We ran PET-MAD-S 1.6 (machine-learned potential) on Ag2Pb2BrCl5 (Cm) and found that its cell volume per atom is 33 A^3/atom.

When orthorhombic ordered Sr₀.₅Ca₀.₅PtGe₃ (Amm2) (cell parameters taken from BaSrPt₂Ge₆) is calculated with PET-OMat-S (machine-learned potential) (remark: without LO-TO splitting), the maximum zone-center phonon frequency (no LO-TO splitting) is 225 cm-1.

We ran DFT-PBEsol on YHfNbO6 (P-31c) (on the lattice of LaHfNbO6) and found that its softest optical mode frequency at q = 0 (negative if unstable) is 36.08 cm-1, its average ε_∞ is 4.699, its long-wavelength refractive index n_∞ averaged over polarisation directions is 2.168 and its optical birefringence (extraordinary minus ordinary) is -0.236.

We ran DFT-HSE06 on monoclinic CuZnScSe₃ (Cm) (cell parameters taken from CuZnGaSe₃) and found that its theoretical minimum direct energy gap is 2.251 eV.

We ran DFT-HSE06 on monoclinic ordered CuIn₀.₅Al₀.₅O₂ (P2/m) and found that its theoretical electronic band gap is 2.5 eV.

When hexagonal VIr₃ (P6₃/mmc) is calculated with DFT-HSE06, the ΔH_f is -0.6 eV/atom.

We ran AM05 on orthorhombic ZrSi₂C₃ (Imm2) (uniaxial strain ∥ [010]: -3%) and found that its cell volume per atom is 12 A^3/atom.

When NiGe (P213) is calculated with SevenNet-0 (machine-learned potential), the cell volume per atom is 13 A^3/atom. As measured, NiGe (Pnma) has a volume of 13.40 Å³/atom (diffraction).

We ran DFT (LDA) on tetragonal Mn₃SnAs (P4̄m2) and found that its DOS near E_F (about ±0.4 eV) is 1.150 states/eV per atom and its highest spin magnetic moment among all atomic sites is 2.567 μ_B.

When hexagonal VAg₂ (P6/mmm) is calculated with DFT-r2SCAN (remark: not the ground state; doubtful), the resistivity–mean free path product in the basal plane is 39.73 10⁻¹⁶ Ω m² and the out-of-plane (c-axis) ρλ product is 10.14 10⁻¹⁶ Ω m².

When tetragonal ZnPdCu₂ (P4/mmm) is calculated with DFT-r2SCAN, the DOS near E_F (about ±0.4 eV) is 0.225 states/eV per atom and the maximum zone-centre phonon frequency ω_max of the modelled cell is 246.5 cm-1.

We ran DFT-HSE06 on tetragonal Rh₃Pt₃Au₂Zn₄ (I4/mmm) (uniaxial strain ∥ [001]: -2.4%) and found that its theoretical electronic band gap is 0.0 eV.